First-principles data

## Ta3NbN4O4 (space group #8)
MACE-MPA-0 (machine-learned potential) results
Hill shear modulus: 63.34 GPa
Hill-averaged Young's modulus: 171.3 GPa
ν_VRH: 0.352
longitudinal sound velocity vl (polycrystalline): 6.085 km/s
transverse acoustic velocity vT in polycrystalline form: 2.907 km/s
Debye temperature from elastic wave velocities: 404.3 K

## MgZnSe2 (space group Cm)
MACE-MPA-0 (machine-learned potential) results
Hill shear modulus: 19.68 GPa
Hill-averaged Young's modulus: 52.13 GPa
ν_VRH: 0.324
longitudinal sound velocity vl (polycrystalline): 4.335 km/s
transverse acoustic velocity vT in polycrystalline form: 2.210 km/s
Debye temperature from elastic wave velocities: 250.4 K

## La2VAlO6 (space group #123)
PET-OMat-S (machine-learned potential) results
Hill shear modulus: 88.99 GPa
Hill-averaged Young's modulus: 228.0 GPa
elastic stiffness constant C11: 305.8 GPa
elastic stiffness constant C12: 115.8 GPa
elastic stiffness constant C13: 111.2 GPa
elastic stiffness constant C33: 276.3 GPa

## ZrVSe4 (space group #123)
PET-OMat-S (machine-learned potential) results
Hill shear modulus: 8.97 GPa
Hill-averaged Young's modulus: 25.97 GPa

## MgCu5S3Se3 (space group #156)
PET-MAD-S 1.6 (machine-learned potential) results
Hill shear modulus: 18.08 GPa
Hill-averaged Young's modulus: 50.27 GPa
elastic stiffness constant C11: 102.4 GPa
elastic stiffness constant C12: 66.00 GPa
elastic stiffness constant C13: 58.00 GPa
elastic stiffness constant C33: 117.8 GPa

## lithium aluminum telluride (space group #160)
PET-OMat-S (machine-learned potential) results
Hill shear modulus: 10.75 GPa
Hill-averaged Young's modulus: 28.33 GPa
elastic stiffness constant C11: 49.99 GPa
elastic stiffness constant C12: 24.11 GPa
elastic stiffness constant C13: 13.17 GPa
elastic stiffness constant C33: 37.96 GPa

## In3PAsSb (space group #156)
PET-OMat-S (machine-learned potential) results
Hill shear modulus: 21.50 GPa
Hill-averaged Young's modulus: 55.64 GPa
elastic stiffness constant C11: 76.91 GPa
elastic stiffness constant C12: 29.73 GPa
elastic stiffness constant C13: 26.36 GPa
elastic stiffness constant C33: 86.40 GPa

## L12 VPd3
MACE-MPA-0 (machine-learned potential) results
Hill shear modulus: 93.01 GPa
Hill-averaged Young's modulus: 237.5 GPa
elastic stiffness constant C11: 261.8 GPa
elastic stiffness constant C12: 135.0 GPa
elastic stiffness constant C44: 120.3 GPa
ν_VRH: 0.277
measured: VPd3 (I4/mmm): shear modulus 75.5 GPa (ultrasonic sound velocities at 10 MHz)

## carbon (space group #227), P = 8 GPa
GGA-PBEsol results
Hill shear modulus: 544.0 GPa
Hill-averaged Young's modulus: 1185 GPa
elastic stiffness constant C11: 1112 GPa
elastic stiffness constant C12: 164.8 GPa
elastic stiffness constant C44: 596.5 GPa
measured: C (Fd-3m) at ambient pressure: shear modulus 535.7 GPa (295 K, Voigt-Reuss-Hill average of measured elastic constants); C (cubic, Fd-3m) at ambient pressure: C44 576 GPa (single crystal); C (diamond, Fd-3m) at ambient pressure: Young's modulus 1141 GPa (natural diamond), C11 1076 GPa (single crystal, 298 K, adiabatic), C12 125 GPa (300 K)

## K4AgAuP2 (space group #8)
PET-MAD-S 1.6 (machine-learned potential) results
Hill shear modulus: 11.32 GPa
Hill-averaged Young's modulus: 29.53 GPa
highest Gamma-point phonon wavenumber of the calculated cell: 306.2 cm⁻¹
configurational energy relative to the ordered C2/m structure containing 100% unlike pairs: 1.545 meV/atom

## TiPd (space group #221), in the unit cell of HfPd
MACE-MPA-0 (machine-learned potential) results
Hill shear modulus: 16.47 GPa
Hill-averaged Young's modulus: 45.97 GPa
elastic stiffness constant C11: 84.20 GPa
elastic stiffness constant C12: 67.40 GPa
elastic stiffness constant C44: 25.80 GPa
ν_VRH: 0.395

## Ti2NbMoS8 (space group C2/m)
MACE-MPA-0 (machine-learned potential) results
Hill shear modulus: 24.60 GPa
Hill-averaged Young's modulus: 63.98 GPa